Computed values

Ti₅Co₄Al intermetallic [P4/mmm]; rMS-RPBEl (remark: doubtful: it includes the strain energy of another functional's geometry); formation enthalpy -0.42 eV/atom
Ti4AlN4 [I4/m]; r²SCAN+rVV10; density of electronic states g(E) within roughly 0.2 eV on either side of the Fermi level 0.421 states/eV per atom
W₃ReMn₈ intermetallic [P3m1]; MACE-MPA-0 (machine-learned potential) (remark: without LO-TO splitting); maximum zone-center phonon frequency (no LO-TO splitting) 284 cm⁻¹
Ti₂Ni₄AlGa intermetallic [P4/mmm]; hybrid DFT (HSE06) (remark: doubtful: it relaxed to a cell whose proportions differ from the given one's by over 8%); mean atomic volume 12.6 Å^3/atom
MnPt₂Cd intermetallic [P4/mmm]; PET-OMat-S (machine-learned potential); mean atomic volume 16.2 Å^3/atom
lanthanum nickel oxide (La₂Ni₂O₅) [C2/c], at p = 4 GPa; DFT (r2SCAN) (remark: doubtful: two programs disagree under PBEsol); distance from La to its farthest first-shell neighbor 2.927 Å
aluminum gallium sulfide (AlGaS₃) [Pmm2]; hybrid DFT (HSE06); mean atomic volume 22.2 Å^3/atom
IrAu7 [Fm-3m]; MACE-MPA-0 (machine-learned potential); mean atomic volume 17.5 Å^3/atom
Hf3Ge2 [P4/mbm]; r²SCAN+rVV10; density of electronic states g(E) within roughly 0.2 eV on either side of the Fermi level 0.608 states/eV per atom
zirconium cobalt silicide (ZrCo₆Si₆) [P6/mmm]; DFT (r2SCAN); density of electronic states g(E) within roughly 0.4 eV on either side of the Fermi level 0.535 states/eV per atom
chromium sulfide (CrS₂) [Fd3̄m]; DFT (LDA) (remark: doubtful: it includes the strain energy of another functional's geometry); total energy relative to the octahedrally coordinated 1T polytype 31.84 meV atom⁻¹
iron selenide (Fe₃Se₄) [Fd3̄m]; hybrid DFT (HSE06) (remark: not the ground state); net magnetization 1.71 μB per atom [measured: Fe3Se4 (C2/m): saturation moment per atom 0.1286 μB (powder, experimental value quoted from Lambert-Andron 1969)]
Sr₂SiO₄ [I4/mmm]; revTPSS; electron band mass 0.53 m₀
Pt₇Ni₅ intermetallic [Pmm2], (010) in-plane biaxial strain of -2%; DFT-PBEsol; net magnetization 0.41 μB per atom
silver tungsten oxide (Ag₄WO₅) [I4/m]; PET-OMat-S (machine-learned potential); mean atomic volume 14.8 Å^3/atom
Ag₂ZnSiSSe₃ [Cm]; DFT-PBEsol; mean atomic volume 22.7 Å^3/atom
In₄AlP₃As₂ [Imm2]; DFT (r2SCAN); strong-absorption edge at α = 10 × 10⁴ cm⁻¹ 2.310 eV; R(589 nm) 33.14 %; index of refraction n for 589 nm light 3.683; Im(ñ) at 589 nm 0.320; index of refraction n for 193 nm light 1.372; Im(ñ) at 193 nm 2.505
PtCoCu₆ intermetallic [P4/mmm], (001) in-plane biaxial strain of +0.8%; DFT-PBEsol; density of electronic states g(E) within roughly 0.2 eV on either side of the Fermi level 0.786 states/eV per atom; electron spin polarization in an energy window around E_F -57.24 %; highest spin moment of any atom 1.417 μB; elastic strain energy 0.512 meV atom⁻¹; mean in-plane stress σ_∥ (positive = tensile) 0.974 GPa
iron aluminum germanide (FeAlGe) [I4mm]; SevenNet-0 (machine-learned potential); K_0 156 GPa
Cd₃Sn₂Se₂Te₃ [C2/m], (001) in-plane biaxial strain of -0.75%; hybrid DFT (HSE06); calculated band gap E_g 0.00 eV
RbMg4Bi3 [P4/mmm]; DFT-PBEsol (remark: doubtful); electron band mass 0.36 m₀
molybdenum chromium nitride (Mo₂CrN) [P6₃/mmc]; DFT (r2SCAN); unit-cell parameter a 2.847 Å; length of lattice vector c 14.62 Å; ρ 8.348 g/cm^3; average nearest-neighbor distance ⟨d_NN⟩ 2.310 Å
C₂H₆Cl₅SeTa [Cmc2₁], at p = 1 GPa; r²SCAN+D3(BJ); mean atomic volume 16.0 Å^3/atom
PdCoNi2Si8 [R-3m], at 6 GPa; DFT (r2SCAN); unit-cell parameter a 3.791 Å; length of lattice vector c 37.81 Å; ρ 5.373 g/cm^3; average nearest-neighbor distance ⟨d_NN⟩ 2.280 Å